DFT results

RPBE gives monoclinic sodium metathioantimonite a computed Eg of 1.4 eV. In the lab, it shows a band gap of 1.73 eV (monoclinic, powder, 300 K, UV-Vis diffuse reflectance).
r2SCANh gives tungsten(IV) chloride [C2/m] a computed Eg of 1.1 eV.